First-principles data

compound & symmetry & system & functional & remark & largest spin moment on one atom [μB] & expt. \\
\hline
Li2MnF5 & P-1 & - & r²SCAN & - & 3.427 & - \\
Sc2IrCo & Fm-3m & (110) surface, 6.7 Å film & PBEsol & - & 0.000 & - \\
Mn3ZnF8 & C222 & - & PBEsol+U & not the ground state & 4.718 & - \\
ilmenite-type NaMnCl3 & - & (10-11) surface, 10.8 Å film & r2SCAN+rVV10 & doubtful: the result may have an error that comes from the set-up or the analysis & 4.553 & - \\
BaCoTe2O8 & C2/m & - & r2SCAN+rVV10 & - & 2.602 & - \\
Zn2Cr3GaSe8 & R-3m & - & LDA & not the ground state & 3.277 & - \\
Cr2ZnC & P63/mmc & - & r²SCAN & doubtful & 1.447 & - \\
CsH4AlO2F4 & C2/c & neutral aluminum self-interstitial (Al_i), 24-atom cell & PBEsol & doubtful: differences from other cells or methods may come from unequal k-meshes, smearings or other settings & 0.073 & - \\
NdSb2O4I & P4/mmm & - & PBEsol & - & 2.809 & - \\
Mg3MnN3 & Cmcm & - & r2SCAN+rVV10 & - & 1.712 & - \\
scheelite-type PrAsO4 & - & (001) surface, 5.7 Å film & r²SCAN & doubtful: the cell isn't fully relaxed & 1.847 & - \\
Rb6Ag3Cr3Se2Cl16 & P1 & far pair & HLE17 & - & 3.257 & - \\
Zr2Ti4CrN7 & I4/mmm & - & HSE06 & not the ground state & 2.724 & - \\
TlNiGaF6 & P312 & (11-20) surface, 7.8 Å film & PBEsol & - & 1.671 & - \\
CsCrVCl6 & P312 & (11-20) surface, 12.4 Å film & PBEsol & - & 3.111 & - \\
Rb2FeF5 & P4/mmm & - & HLE16 & not the ground state & 4.159 & Rb2FeF5 (Pnma): ordered moment 3.5 μB (for Fe, extrapolated to 0 K) \\
Ca3CrN3 & Cmcm & - & HISS & doubtful: differences from other cells or methods may come from unequal k-meshes, smearings or other settings & 0.878 & - \\
Ba2LaRuO6 & R-3 & - & r2SCAN+D3(BJ) & not the ground state & 1.820 & Ba2LaRuO6 (P-1): ordered moment 1.96 μB (powder, for Ru, neutron diffraction) \\
Mg2Cr2O7 & C2/m & (110) surface, 9.9 Å film & r2SCAN+rVV10 & - & 1.460 & - \\
CaV2O5 & Pmmn & - & PBEsol+U & not the ground state & 1.019 & - \\
Ag2MnGeS4 & I-4 & - & LDA & - & 4.520 & - \\
CuTa2O6 & P-1 & (001) surface, 11.9 Å film & rMS-RPBEl & not the ground state & 0.679 & - \\
V2CdBr6 & C2/m & atomically thin sheet, 1 layer & rVV10 & not the ground state & 2.655 & - \\
Np2Se5 & P42/nmc & (001) surface, 10.3 Å film & PBEsol & doubtful: the k-mesh, or the interpolation on it, may be too coarse & 3.343 & - \\
AcCuF6 & R-3m & - & HSE06 & - & 1.223 & - \\
Bi2Si3O9 & P63/m & W substituting for Si, 1 in 6 & HSE06 & doubtful: two programs disagree under PBEsol & 0.956 & - \\
SrV3O7 & Pmmn & - & r²SCAN & - & 0.779 & - \\
Rb2MnHgCl6 & R-3 & - & r2SCAN+rVV10 & not the ground state & 4.546 & - \\
Fr2NiO2 & I4/mmm & - & PBEsol & - & 1.198 & - \\
RbUAuSe3 & Cmcm & (110) surface, 4.0 Å film & r²SCAN & - & 2.260 & - \\
Na3Mn2SbO6 & C2/m & - & PBEsol & - & 4.237 & - \\
BeV2O6 & C2 & neutral vanadium self-interstitial, 36-atom cell & PBEsol & doubtful: differences from other cells or methods may come from unequal k-meshes, smearings or other settings & 1.177 & - \\